First-principles data

At the r2SCAN level, Rb2KTlF6 [Fm-3m] shows an average volume per atom of 20.0 Å³/atom.
According to r2SCAN, K2Si4O9 [#147] has an average volume per atom of 16.1 Å³/atom. Experimentally, K2Si4O9 (P63/m) has a volume of 12.00 Å³/atom (diffraction).
At the rev-vdW-DF2 level, molybdomenite (PbSeO3) shows an average volume per atom of 16.0 Å³/atom. In the lab, it shows a volume of 15.93 Å³/atom (diffraction).
According to PBEsol, Pd2IrLi3 [#187] has an average volume per atom of 13.3 Å³/atom.
At the r2SCAN level, VInO4 [#141] shows an average volume per atom of 12.2 Å³/atom. Experiment gives VInO4 (Cmcm) a volume of 13.53 Å³/atom (diffraction).
At the r²SCAN+D4 level, Nb2OCl7 [Cm] shows an average volume per atom of 26.1 Å³/atom.
At the r2SCAN level, NbSnS4 [#164] shows an average volume per atom of 22.5 Å³/atom.
At the rev-vdW-DF2 level, InPb2I5 [#156] shows an average volume per atom of 42.5 Å³/atom.
At the r2SCAN level, AgNa2SbS3 [#11] shows an average volume per atom of 24.1 Å³/atom.
According to PBEsol, NiLa3N [#62] has an average volume per atom of 22.6 Å³/atom.
According to r2SCAN, Hf2GaSr2N5 [#156] has an average volume per atom of 13.8 Å³/atom.
At the PBEsol level, MoVKO6 [#9] shows an average volume per atom of 14.7 Å³/atom.
At the r²SCAN+U level, ULi3F6 [#99] shows an average volume per atom of 12.0 Å³/atom.
According to rev-vdW-DF2, AuTe2Br [#63] has an average volume per atom of 28.6 Å³/atom.
At the r2SCAN level, Ti2HfScN4 [#156] shows an average volume per atom of 10.5 Å³/atom.
According to r2SCAN, NbAlSrO5 [#15] has an average volume per atom of 13.3 Å³/atom.
According to r2SCAN, PbHgTb [#189] has an average volume per atom of 26.8 Å³/atom.
At the r²SCAN+rVV10 level, ZnCsH3 [#71] shows an average volume per atom of 21.1 Å³/atom.
At the r2SCAN level, Mg2CdIn [P4/mmm] shows an average volume per atom of 21.9 Å³/atom.
According to vdW-DF3-opt2, Lu2GeI2 [#166] has an average volume per atom of 30.3 Å³/atom.
At the r2SCAN level, Mo2ThO8 [#87] shows an average volume per atom of 19.1 Å³/atom. When Mo2ThO8 (Pbca) is measured, the volume is 16.53 Å³/atom (diffraction).
According to r2SCAN, Ra3Pd2AgCd3 [P-62m] has an average volume per atom of 29.7 Å³/atom.
At the HSE06 level, PtAgO3 [#65] shows an average volume per atom of 11.9 Å³/atom.
At the vdW-DF3-opt2 level, Zn2PtTe2I4 [P-3m1] shows an average volume per atom of 30.1 Å³/atom.